## VHf$_{2}$NbO$_{8}$ (Cmm2, No. 35)
DFT (r2SCAN) results
largest spin moment on one atom: 1.495 μB

## LiFeVF$_{6}$ (P4$_{2}$nm, No. 102)
DFT (r2SCAN) results
largest spin moment on one atom: 3.830 μB

## CrGeTe$_{3}$ (R$\bar{3}$, No. 148)
DFT (LDA) results
largest spin moment on one atom: 2.811 μB
expt.: ordered moment = 3 μB (layered van der Waals crystal, ferromagnetic, single crystal, for Cr, 10 K, magnetization)

## Mo$_{3}$Fe$_{3}$C (Fd$\bar{3}$m, No. 227)
DFT (PBE) results
largest spin moment on one atom: 1.020 μB

## cubic CaVO$_{3}$, at 6 GPa
DFT (r2SCAN) results
remark: doubtful
largest spin moment on one atom: 0.776 μB

## NiClI, isolated sheet, -0.5% biaxial strain in its plane
vdW-DF2 results
largest spin moment on one atom: 1.383 μB
energy relative to the unstrained cell: 0.336 meV/atom
mean in-plane stress, positive in tension: -0.257 N/m

## Li4Ag3VO6 (R3)
PBE+U results
largest spin moment on one atom: 0.000 μB

## CsCoMnF$_{6}$ (Imma, No. 74)
PBE+U results
largest spin moment on one atom: 3.890 μB

## EuPtGa$_{4}$ (P2$_{1}$/m, No. 11)
PBE+U results
largest spin moment on one atom: 6.700 μB

## Mn$_{3}$SnP$_{4}$O$_{16}$ (Pm, No. 6)
PBE+U results
largest spin moment on one atom: 4.600 μB

## Ba$_{2}$VO$_{4}$ (P2$_{1}$/c, No. 14)
PBE+U results
largest spin moment on one atom: 0.950 μB

## CuSeO$_{4}$ (Cmcm, No. 63)
DFT (PBE) results
largest spin moment on one atom: 0.636 μB
expt.: CuSeO4 (Pnma): ordered moment = 0.9 μB (for Cu, give or take 0.1, at 7.2 K, by neutron diffraction, on a powder)

## IrMn$_{3}$F$_{12}$ (Im$\bar{3}$m, No. 229)
DFT (r2SCAN) results
largest spin moment on one atom: 4.130 μB

## SrMnF$_{4}$ (I4/mcm, No. 140)
hybrid DFT (HSE06) results
largest spin moment on one atom: 4.212 μB

## WFeCu$_{2}$Sb$_{2}$ (P4mm, No. 99), +4.5% uniaxial strain along [110]
DFT (PBEsol) results
largest spin moment on one atom: 1.927 μB
energy relative to the unstrained cell: 17.58 meV/atom
uniaxial stress, positive in tension: 7.421 GPa

## ordered CdMnSe$_{0.5}$Te$_{1.5}$ (Cm, No. 8), +4.5% biaxial strain in the (001) plane, other dimensions held
DFT (LDA) results
largest spin moment on one atom: 4.783 μB